At the r2SCAN+rVV10 level, a substitutionally disordered alloy of GaSb1−xAsx (x = 0.511) (space group F-43m) shows an average volume per atom of 25 Å³/atom.
According to r²SCAN, a random alloy of Pt3In0.5Zr0.5 (space group Pm-3m) has an average volume per atom of 16 Å³/atom.
At the r²SCAN level, monoclinic niobium diarsenide (space group C2/m) shows an average volume per atom of 18 Å³/atom. When it is measured, the volume is 18.01 Å³/atom (295 K, diffraction).
According to r2SCAN+U, a substitutionally disordered alloy of LaVxY1−xO3 (x = 0.75) (space group Pnma) has an average volume per atom of 13 Å³/atom.
At the r²SCAN level, rhombohedral Sr4RuO6 (strontium ruthenium oxide) (space group R-3c) shows an average volume per atom of 15 Å³/atom.
At the r²SCAN level, monoclinic tin niobate (space group C2/c) shows an average volume per atom of 13 Å³/atom. As measured, it has a volume of 12.87 Å³/atom (diffraction).
According to r2SCAN+rVV10, TlSe-type InGaTe2 has an average volume per atom of 30 Å³/atom.
At the r²SCAN level, monoclinic Mo9O26 (molybdenum oxide) (space group P2/c) shows an average volume per atom of 14 Å³/atom. In experiments on Mo9O26 (P2/c), the volume is 13.86 Å³/atom (diffraction).
At the r²SCAN level, monoclinic Mg6SeS5 (space group C2/m) shows an average volume per atom of 18 Å³/atom.
At the r²SCAN level, a substitutionally disordered alloy of (ScxIn1−x)2Ge2O7 (x = 0.35) (space group C2/m) (remark: The cell didn't keep the structure that is given, since the atoms of one kind of site moved 0.09 Å together, so its values are those of a distorted form) shows an average volume per atom of 13 Å³/atom.
At the r2SCAN+rVV10 level, a substitutionally disordered alloy of MoxW1−xSe2 (x = 0.111) (space group P63/mmc) shows an average volume per atom of 21 Å³/atom.
According to r²SCAN, Li3Sb2(PO4)3 (space group P21/c) has an average volume per atom of 13 Å³/atom.
At the r2SCAN+rVV10 level, a substitutionally disordered alloy of WxSn1−xS2 (x = 0.872) (space group R3m) (remark: The semilocal gap was 0.05 eV narrower at other k-points than at the end members' valleys, so the gap is too wide by about that) shows an average volume per atom of 19 Å³/atom.
At the r2SCAN+rVV10 level, a substitutionally disordered alloy of AgInxAl1−xTe2 (x = 0.65) (space group I-42d) shows an average volume per atom of 32 Å³/atom.
At the r²SCAN level, a substitutionally disordered alloy of Al3.733Sb0.267C3 (space group R-3m) shows an average volume per atom of 12 Å³/atom.
According to r²SCAN, a substitutionally disordered alloy of CaSnxZr1−xO3 (x = 0.875) (space group Pnma) has an average volume per atom of 12 Å³/atom.